Calculated properties

| Compound | Space group | Theory | Shear modulus μ [GPa] | Young's modulus (Y) [GPa] | measured |
|---|---|---|---|---|---|
| hexagonal AlY3 | P63/mmc | r2SCAN | 29 | 72 | - |
| monoclinic Cr2Te4V | C2/m | r2SCAN | 32 | 80 | - |
| cubic Co4FeHf | F-43m | r2SCAN | 77 | 204 | - |
| Pb3As2 | R-3m | r²SCAN+rVV10 | 23 | 58 | - |
| hexagonal magnesium diboride | - | PBEsol | 123 | 290 | shear modulus = 115.3 GPa (ceramic, resonant ultrasound spectroscopy), Young's modulus = 385 GPa (single crystal, 60 mN load, inclusion grains in sintered sample, nanoindentation) |
| Sc5Sb4S | I4/m | r²SCAN+rVV10 | 47 | 117 | - |
| SrNi2F6 | P-31m | r²SCAN+U | 29 | 77 | - |
| monoclinic AlSr3Zn3 | C2/m | r2SCAN | 15 | 39 | - |
| La4BiSe3 | Pmmm | r2SCAN | 34 | 87 | - |
| PrGeSi | I41md | r2SCAN | 17 | 48 | - |
| monoclinic Ba4I3S | P2/c | r2SCAN | 13 | 34 | - |
| tetragonal copper zinc silicon selenide (Cu2ZnSiSe4) | I-42m | r²SCAN+rVV10 | 31 | 82 | - |